First-principles data

crystal, symmetry, system, method, remark, result, expt.
Sc4Pt3Ga, R-3m, "(11-20) surface, 11.6 Å film", r2SCAN+SOC, -, calculated band gap 0.0 eV, -
Mn3Sb2, "R-3m, no. 166", "(10-11) slab, film thickness 13.4 Å", DFT-PBEsol, doubtful, surface energy 0.9 J/m2, -
Sr2NiGe2, "C2/m, no. 12", "(010) slab, film thickness 6.4 Å", r2SCAN+SOC, -, density of states within about 0.2 eV of the Fermi level 0.711 states/eV per atom, -
BiIn3S6, "P21/m, no. 11", "(010) slab, film thickness 3.9 Å", DFT-HSE06, doubtful: it includes the strain energy of another functional's geometry, surface energy 0.2 J/m2, -
WGe2, "I4/mmm, no. 139", "(101) slab, film thickness 12.3 Å", DFT-PBEsol, -, density of states within about 0.2 eV of the Fermi level 0.404 states/eV per atom, -
Cs3MnH5, "I4/mcm, no. 140", "neutral H interstitial (H_{i}), simulation box of 36 atoms", DFT-PBEsol, -, net spin moment of the cell 19 μB; largest spin moment on one atom 3.458 μB, -
Zr3Ti3C2N4, "Pmm2, no. 25", "Hf-on-Zr substitution (Hf_{Zr}) (next to 6 N), 8.33% Hf doping", rMS-RPBEl, -, density of states within about 0.4 eV of the Fermi level 0.323 states/eV per atom, -
Zr2Ni4ZnAl, "P-3m1, no. 164", -, HISS, -, density of states within about 0.2 eV of the Fermi level 0.530 states/eV per atom, -
Cd3Hg2SeTe4, "Imm2, no. 44", "(100) slab, film thickness 9.1 Å", PBEsol+D3(BJ), doubtful: it includes the strain energy of another functional's geometry, surface energy 0.5 J/m2, -
Hf2AgS4, "Fd-3m, no. 227", "Au-on-Ag substitution (Au_{Ag}), 12.5% Au doping", DFT-r2SCAN, -, lattice constant a 10.63 Å; mean distance from the doped site to its 4 nearest neighbours 2.453 Å; change in volume per atom -0.136 %, -
Zr3Ir2RhAl3, "P31m, no. 157", "neutral antisite Al on the Zr sublattice (Al_{Zr}), 27 atoms per supercell, pure elements as reference", r2SCAN+SOC, doubtful: it includes the strain energy of another functional's geometry, formation energy 1.2 eV, -
Ti3IrCo2, "P-3m1, no. 164", "(10-10) slab, film thickness 7.3 Å", vdW-DF-cx, doubtful: it includes the strain energy of another functional's geometry, surface energy 2.6 J/m2, -
Li3PS4, "I-42m, no. 121", -, DFT-PBEsol, -, bulk modulus 35 GPa, -
AgSn4Sb5, "I4/mmm, no. 139", "(110) slab, film thickness 12.0 Å", DFT-HSE06, -, work function 4.6 eV, -
Be3ZnTeS3, "R3m, no. 160", -, optPBE-vdW, -, formation energy -0.9 eV/atom, -
TiCu3Ag5, "Imm2, no. 44", -, EAM (force field), -, bulk modulus 120 GPa, -
InAl2P2Sb, "Cm, no. 8", -, PET-OMat-S (machine-learned potential), -, shear modulus (Hill average) 34.05 GPa; Young's modulus (Hill average) 86.26 GPa; Poisson's ratio (Hill average) 0.267; Vickers hardness (empirical estimate) 5.141 GPa, -
GaS, "R-3m, no. 166", "Ti-on-Ga substitution (Ti_{Ga}), 12.5% Ti doping", HSE06+D3(BJ), "doubtful: the run may have ended in a false, metastable or unconverged electronic or spin state", calculated widest gap near the Fermi level 0.826 eV; calculated gap between filled and empty levels 0.000 eV, "GaS (3-layer polytype, R-3m): band gap 2.55 eV (film, room-temperature photoluminescence)"
TaRuCoGa, "F-43m, no. 216", "(110) slab, film thickness 8.5 Å", DFT-r2SCAN, -, magnetic moment 0.2 μB/atom, -
Ta3Nb2Mo, "Cmmm, no. 65", -, DFT-r2SCAN, -, formation energy -0.1 eV/atom, -
Ti3Nb2, "I4/mmm, no. 139", "(001) slab, film thickness 21.8 Å", r2SCAN+D3(BJ), -, surface energy 2.2 J/m2, -
BaMnP2S8, "P-3, no. 147", "As-on-P substitution (As_{P}), 1 in every 6 substituted", r2SCAN+rVV10, -, net spin moment of the cell 9 μB; largest spin moment on one atom 3.088 μB, -
Y2Pt3CuGe4, "P-4m2, no. 115", "neutral missing Ge atom (v_{Ge}) (site 1 of 3), simulation box of 30 atoms", DFT-HSE06, -, density of states within about 0.4 eV of the Fermi level 0.347 states/eV per atom, -
WMo3SSe7, "P3m1, no. 156", "vanadium-on-Mo substitution (site 1 of 3), 1 in every 12 substituted", N12, "doubtful: the moment doesn't fit the electron count, so bands are partly filled on this k-mesh", net spin moment of the cell 0.750 μB; largest spin moment on one atom 0.287 μB, -
Ba3SeO6, "R-3, no. 148", -, DFT-HSE06, -, calculated widest gap near the Fermi level 4.638 eV; calculated gap between filled and empty levels 4.638 eV, -
Sr3PdSn3Bi2, -, "(10-10) film, ~14 Å thick, indexed on the ordered crystal's axes", LDA+U, -, density of states within about 0.2 eV of the Fermi level 0.354 states/eV per atom, -
MgHgS2, Cm, "(010) surface, 7.6 Å film", DFT-r2SCAN, -, electron affinity 4.1 eV, -
Ga3Al4P2As5, "I-4m2, no. 119", -, DFT-r2SCAN, -, calculated widest gap near the Fermi level 1.665 eV; calculated gap between filled and empty levels 1.665 eV, -
Mg4Al2Ta2SeN7, Cm, close pair, CHGNet 0.3.0 (machine-learned potential), -, interaction energy of the pair (negative for attraction) 0.467 eV, -
CaInAlF6, "P312, no. 149", "La-on-Ca substitution (La_{Ca}), 1 in every 6 substituted", WC, doubtful: it includes the strain energy of another functional's geometry, substitution energy 1.8 eV, -
La6In2Sb, -, "(10-10) film, ~8 Å thick, indexed on the ordered crystal's axes", DFT-HSE06, -, calculated band gap 0.0 eV, -
Nb3Ru, P4/mmm, "Ti substituting for Nb (next to 8 Nb), 1 in 24", DFT-PBEsol, -, density of states within about 0.4 eV of the Fermi level 0.653 states/eV per atom, -